Simulation summary

compound  space group  case  experiment  theory  remark  V/N [Å^3/atom]
ordered Mg₀.₂₅Zn₀.₇₅O  Pm  +1.5% biaxial strain in the (010) plane  -  PET-OMAD-S (machine-learned potential)  -  12
GePb₆C₇  R3m  -  -  optB88-vdW  -  19
rock-salt LaTe  Fm-3m  +1.5% biaxial strain in the (110) plane  unstrained LaTe (Fm-3m): volume = 33.22 Å³/atom (diffraction)  WC  -  34
AgCo₂Sn  Pmm2  -  -  MACE-MPA-0 (machine-learned potential)  -  15
H₄PF  P6₃mc  -  -  PBE  -  16
Ta₂CoCu  Amm2  -  -  PET-OMat-S (machine-learned potential)  doubtful: it relaxed to a cell whose proportions differ from the given one's by over 8%  15
TaSiC₂  P3m1  -  -  PET-OMAD-S (machine-learned potential)  -  12
ordered Sn₀.₂Si₀.₃Ge₀.₅  I4̄m2  +1.5% biaxial strain in the (100) plane  -  GFN1-xTB (tight binding)  -  25
GeSSe  P3m1  -  -  PBE+D3(BJ)  -  21
Nd₃Ni₁₃C₂  P6/mmm  -  -  PBE  -  13
Mg₂SO  P4/mmm  -  -  vdW-DF-C09  -  14
CaCd₂P₂  P3̄m1  -  volume = 22.28 Å³/atom (diffraction)  PET-MAD-S 1.6 (machine-learned potential)  -  22